Simulation summary

HfTiSi4 (space group Amm2) was studied in GGA-PBEsol, where its crystal density equals 6.283 g/cm³, its mean nearest-neighbour (NN) spacing equals 2.521 Å, its lattice parameter a equals 3.599 Å, its unit-cell parameter b equals 3.583 Å and its mean bond length between the Hf site and its 10 nearest neighbours equals 2.756 Å.

WIrCoNi (space group Pmmm, orthorhombic) was studied in GGA-PBEsol, where its crystal density equals 16.44 g/cm³, its mean nearest-neighbour (NN) spacing equals 2.572 Å, its lattice parameter a equals 3.634 Å, its unit-cell parameter b equals 3.641 Å, its c-axis lattice parameter equals 3.768 Å and its mean bond length between the W site and its 12 nearest neighbours equals 2.603 Å.

Within GGA-PBE, ZrTi2GeO8 (space group P-1) is found to have a crystal density of 4.855 g/cm³, a mean nearest-neighbour (NN) spacing of 1.952 Å, a lattice parameter a of 4.677 Å, a unit-cell parameter b of 5.553 Å, a c-axis lattice parameter of 5.568 Å and a mean bond length between the Ge site and its 6 nearest neighbours of 1.941 Å.

Sc5BN6 (space group P3m1, trigonal) was studied in r2SCAN meta-GGA, where its crystal density equals 3.342 g/cm³, its mean nearest-neighbour (NN) spacing equals 1.971 Å, its lattice parameter a equals 3.473 Å, its c-axis lattice parameter equals 15.20 Å and its mean bond length between the Sc site and its 4 nearest neighbours equals 2.089 Å.

Within GGA-PBEsol, PbLaAl2O6 (space group R32, rhombohedral) is found to have a crystal density of 7.645 g/cm³, a mean nearest-neighbour (NN) spacing of 2.003 Å, a lattice parameter a of 5.353 Å, a c-axis lattice parameter of 13.02 Å and a mean bond length between the Al site and its 6 nearest neighbours of 1.911 Å.

Within GGA-PBE, Sc2O3 (space group P-3m1) is found to have a crystal density of 4.084 g/cm³, a mean nearest-neighbour (NN) spacing of 2.111 Å, a lattice parameter a of 3.381 Å, a c-axis lattice parameter of 5.664 Å and a mean bond length between the Sc site and its 7 nearest neighbours of 2.228 Å. Experimentally, Sc2O3 (Ia-3) has a density of 3.88 g/cm³.

Within GGA-PBEsol, K2TaSbO6 (space group Fm-3m) is found to have a crystal density of 6.301 g/cm³, a mean nearest-neighbour (NN) spacing of 2.149 Å, a lattice parameter a of 7.951 Å and a mean bond length between the Sb site and its 6 nearest neighbours of 1.993 Å.

Pd2AuBi (space group Fm-3m) was studied in DFT-LDA, where its crystal density equals 14.84 g/cm³, its mean nearest-neighbour (NN) spacing equals 2.823 Å, its lattice parameter a equals 6.519 Å and its mean bond length between the Bi site and its 8 nearest neighbours equals 2.823 Å.

In2GaAlAs4 (space group Cm, monoclinic) was studied in GGA-PBE, where its crystal density equals 4.906 g/cm³, its mean nearest-neighbour (NN) spacing equals 2.534 Å, its lattice parameter a equals 15.61 Å, its unit-cell parameter b equals 4.207 Å, its c-axis lattice parameter equals 7.284 Å and its conventional-cell β equals 117.6 deg.

B1 MgO was studied in DFT-LDA, where its crystal density equals 3.713 g/cm³, its mean nearest-neighbour (NN) spacing equals 2.081 Å, its lattice parameter a equals 4.162 Å and its mean bond length between the Mg site and its 6 nearest neighbours equals 2.081 Å. Measurements on it find a density of 3.58 g/cm³ (magnesia) and a = 4.21 Å (NaCl type, 273 K, regression of lattice parameter data, value at 0 C).

Within GGA-PBEsol, IrCoGe (space group P63/mmc, hexagonal) is found to have a crystal density of 14.21 g/cm³, a mean nearest-neighbour (NN) spacing of 2.448 Å, a lattice parameter a of 4.035 Å, a c-axis lattice parameter of 5.367 Å and a mean bond length between the Co site and its 3 nearest neighbours of 2.330 Å.

Within GGA-PBEsol, NiGe (space group F-43m, cubic) is found to have a crystal density of 6.054 g/cm³, a mean nearest-neighbour (NN) spacing of 2.270 Å, a lattice parameter a of 5.243 Å and a minimum pair distance r_min around Ni sites of 2.270 Å.

Within PBE+D3(BJ), W2S3Se (space group Pmc21, orthorhombic) is found to have a crystal density of 8.325 g/cm³, a mean nearest-neighbour (NN) spacing of 2.427 Å, a lattice parameter a of 3.185 Å, a unit-cell parameter b of 5.511 Å and a c-axis lattice parameter of 12.34 Å.

Within GGA-PBEsol, GePbC (space group P3m1, trigonal) is found to have a crystal density of 8.332 g/cm³, a mean nearest-neighbour (NN) spacing of 2.173 Å, a lattice parameter a of 3.406 Å, a c-axis lattice parameter of 11.58 Å and a mean bond length between the Pb site and its 4 nearest neighbours of 2.755 Å.

MgTi2O5 (space group Cmc21) was studied in GGA-PBE, where its crystal density equals 3.564 g/cm³, its mean nearest-neighbour (NN) spacing equals 1.926 Å, its lattice parameter a equals 3.766 Å, its unit-cell parameter b equals 9.951 Å, its c-axis lattice parameter equals 9.947 Å and its minimum pair distance r_min around Ti sites equals 1.871 Å. In the lab, MgTi2O5 (Cmcm) shows a density of 3.58 g/cm³.

TlGaSeTe (space group R3m, rhombohedral) was studied in PBE+D3(BJ), where its crystal density equals 6.646 g/cm³, its mean nearest-neighbour (NN) spacing equals 2.665 Å, its lattice parameter a equals 4.100 Å, its c-axis lattice parameter equals 24.75 Å and its mean bond length between the Tl site and its 4 nearest neighbours equals 2.812 Å.

Within GGA-PBEsol, LiAg5Ge2 (space group Pm, monoclinic) is found to have a crystal density of 8.874 g/cm³, a mean nearest-neighbour (NN) spacing of 2.791 Å, a lattice parameter a of 4.965 Å, a unit-cell parameter b of 4.581 Å, a c-axis lattice parameter of 5.689 Å and a conventional-cell β of 90.06 deg.

pyrite CoS2 (↑↓↑↓ spin stacking of (001) planes) was studied in GGA-PBEsol, where its crystal density equals 5.242 g/cm³ and its mean nearest-neighbour (NN) spacing equals 2.232 Å. Experimentally, CoS2 (cattierite, Pa-3) has a density of 4.8213 g/cm³ (X-ray density).

MgS2 (space group P63/mmc) was studied in GGA-PBE, where its crystal density equals 2.344 g/cm³, its mean nearest-neighbour (NN) spacing equals 2.271 Å, its lattice parameter a equals 3.973 Å, its c-axis lattice parameter equals 9.164 Å and its minimum pair distance r_min around Mg sites equals 2.607 Å.

Within r2SCAN meta-GGA, TiMoCN (space group P3m1) is found to have a crystal density of 6.843 g/cm³, a mean nearest-neighbour (NN) spacing of 2.143 Å, a lattice parameter a of 2.961 Å, a c-axis lattice parameter of 5.427 Å and a mean bond length between the Ti site and its 6 nearest neighbours of 2.158 Å.

Within GGA-PBE, PtNiGe (space group P3m1, trigonal) is found to have a crystal density of 12.33 g/cm³, a mean nearest-neighbour (NN) spacing of 2.421 Å, a lattice parameter a of 4.023 Å, a c-axis lattice parameter of 6.273 Å and a mean first-shell distance ⟨R⟩ for the Pt site of 2.840 Å.

Within GGA-PBEsol, Pb2SnNbO6 (space group P4/mmm, tetragonal) is found to have a crystal density of 8.831 g/cm³, a mean nearest-neighbour (NN) spacing of 2.182 Å, a lattice parameter a of 4.079 Å, a c-axis lattice parameter of 8.160 Å and a mean bond length between the Sn site and its 6 nearest neighbours of 2.064 Å.

Within GGA-PBE, TaAl (space group Pm-3m) is found to have a crystal density of 10.30 g/cm³, a mean nearest-neighbour (NN) spacing of 2.792 Å, a lattice parameter a of 3.224 Å and a minimum pair distance r_min around Al sites of 2.792 Å.

Within GGA-PBE, TiSiCSn (space group Pmm2, orthorhombic) is found to have a crystal density of 4.868 g/cm³, a mean nearest-neighbour (NN) spacing of 2.151 Å, a lattice parameter a of 3.056 Å, a unit-cell parameter b of 3.213 Å, a c-axis lattice parameter of 7.181 Å and a mean bond length between the Ti site and its 2 nearest neighbours of 2.698 Å.

Within GGA-PBE, LuF3 (space group P-3m1, trigonal) (-3.6% strain applied along the [0001] axis) is found to have a crystal density of 7.183 g/cm³ and an average transverse strain of 0.362 %. In experiments on unstrained LuF3 (orthorhombic, Pnma), the density is 8.3 g/cm³ (298 K).

Zr8N5 (space group P-4m2) was studied in r2SCAN meta-GGA, where its crystal density equals 6.819 g/cm³, its mean nearest-neighbour (NN) spacing equals 2.240 Å, its lattice parameter a equals 4.564 Å, its c-axis lattice parameter equals 9.350 Å and its mean first-shell distance ⟨R⟩ for the Zr site equals 2.280 Å.

Ag2Mn3VO8 (space group R-3m, rhombohedral) was studied in GGA-PBEsol, where its crystal density equals 6.060 g/cm³, its mean nearest-neighbour (NN) spacing equals 1.977 Å, its lattice parameter a equals 5.951 Å, its c-axis lattice parameter equals 14.99 Å and its mean bond length between the Ag site and its 4 nearest neighbours equals 2.154 Å.

Tl2MoO6 (space group P-31m, trigonal) was studied in GGA-PBEsol, where its crystal density equals 8.678 g/cm³, its mean nearest-neighbour (NN) spacing equals 1.998 Å, its lattice parameter a equals 5.433 Å, its c-axis lattice parameter equals 4.496 Å and its mean bond length between the Tl site and its 6 nearest neighbours equals 2.261 Å.

Within GGA-PBEsol, Ce2AsO2 (space group I4/mmm, tetragonal) is found to have a crystal density of 7.219 g/cm³, a mean nearest-neighbour (NN) spacing of 2.482 Å, a lattice parameter a of 3.831 Å, a c-axis lattice parameter of 12.13 Å and a mean bond length between the As site and its 22 nearest neighbours of 3.569 Å.

Within GGA-PBEsol, ilmenite MgTiO3 is found to have a crystal density of 3.912 g/cm³, a mean nearest-neighbour (NN) spacing of 1.901 Å, a lattice parameter a of 5.050 Å, a c-axis lattice parameter of 13.85 Å and a mean bond length between the Ti site and its 6 nearest neighbours of 1.980 Å. In the lab, it shows a density of 3.85 g/cm³ (hexagonal, 298 K) and a = 5.055, c = 13.894 Å (ilmenite-type rhombohedral, powder XRD).

Sc2In2BN5 (space group Cm, monoclinic) was studied in GGA-PBEsol, where its crystal density equals 5.540 g/cm³, its mean nearest-neighbour (NN) spacing equals 1.925 Å, its lattice parameter a equals 12.06 Å, its unit-cell parameter b equals 3.100 Å, its c-axis lattice parameter equals 8.556 Å and its conventional-cell β equals 131.3 deg.

ScGe2GaTe5 (space group P3m1, trigonal) was studied in rev-vdW-DF2, where its crystal density equals 5.955 g/cm³, its mean nearest-neighbour (NN) spacing equals 2.845 Å, its lattice parameter a equals 4.116 Å, its c-axis lattice parameter equals 17.07 Å and its mean bond length between the Ga site and its 6 nearest neighbours equals 2.963 Å.